DFT results

Task: estimate the r2SCAN result for Mg<sub>3</sub>P<sub>2</sub>O<sub>8</sub> [Cmce] (ε<sub>biax</sub> = +1% in the (001) plane).
Answer: strain energy 1.190 meV per atom and average in-plane stress (σ<sub>xx</sub> + σ<sub>yy</sub>)/2 (tensile > 0) 2.329 GPa

Q: What does PBEsol give for α-disodium carbonate (ε<sub>biax</sub> = -0.5% in the (0001) plane)?
A: The V/N is 12.2 Å³/atom.
Measurements on unstrained Na2CO3 (C2/m) find a volume of 11.39 Å³/atom (110 K, diffraction).

Q: What does MACE-MPA-0 (machine-learned potential) give for UCuAs2 [P4/nmm] (+1.5% biaxial strain in the (001) plane)?
A: The strain energy is 3.948 meV per atom and the average in-plane stress (σ<sub>xx</sub> + σ<sub>yy</sub>)/2 (tensile > 0) is 2.202 GPa.

Task: estimate the HSE06 result for Sr<sub>2</sub>CoGe [R3m] (remark: without LO-TO splitting).
Answer: top zone-centre optical mode 200 cm-1